{"formula": "NiLiO₂", "sg": "P4/mmm", "case": "(110) biaxial strain, ε = +1.5%", "xc": "WC", "near-Fermi-level density of states (DOS, window half-width ≈ 0.2 eV) [states/eV per atom]": 0.737, "average Fermi velocity [10⁵ m/s]": 3.377, "largest local spin magnetic moment μ_spin [μ_B]": 0.000}
{"formula": "hexagonal close-packed Ti", "case": "+1.8% [0001]/[11̄00] shear strain", "xc": "r2SCAN meta-GGA", "near-Fermi-level density of states (DOS, window half-width ≈ 0.2 eV) [states/eV per atom]": 0.909, "average Fermi velocity [10⁵ m/s]": 3.109, "energy difference ΔE with respect to the unstrained lattice [meV/atom]": 0.971, "shear component of the stress tensor [GPa]": 0.988}
{"formula": "C15 Al₂Ca", "sg": "Fd3̄m", "xc": "DFT-LDA", "near-Fermi-level density of states (DOS, window half-width ≈ 0.2 eV) [states/eV per atom]": 0.447, "Hill shear modulus [GPa]": 46.11, "aggregate Young's modulus Y (VRH) [GPa]": 110.0, "c11 [GPa]": 120.6, "c12 [GPa]": 29.24, "c44 [GPa]": 46.42, "observed": "Young's modulus 85.5 GPa (nanoindentation), C11 97 GPa"}
{"formula": "CrW₄", "sg": "R3̄m", "case": "(112̄0) biaxial strain, ε = -1%", "xc": "AM05", "near-Fermi-level density of states (DOS, window half-width ≈ 0.2 eV) [states/eV per atom]": 0.542}
{"formula": "PdIrSi₂", "sg": "Pmm2", "xc": "r2SCAN meta-GGA", "near-Fermi-level density of states (DOS, window half-width ≈ 0.2 eV) [states/eV per atom]": 0.293, "average Fermi velocity [10⁵ m/s]": 5.600}
{"formula": "WZrTiS6", "case": "sheet", "xc": "DFT (PBE)", "near-Fermi-level density of states (DOS, window half-width ≈ 0.2 eV) [states/eV per atom]": 0.596}
{"formula": "PbZnAg₂S₄", "sg": "I4̄2m", "xc": "r2SCAN meta-GGA", "remark": "doubtful", "near-Fermi-level density of states (DOS, window half-width ≈ 0.2 eV) [states/eV per atom]": 0.095}
{"formula": "TaTiSr₂O₆", "sg": "P4/mmm", "xc": "optB88-vdW", "near-Fermi-level density of states (DOS, window half-width ≈ 0.2 eV) [states/eV per atom]": 0.216}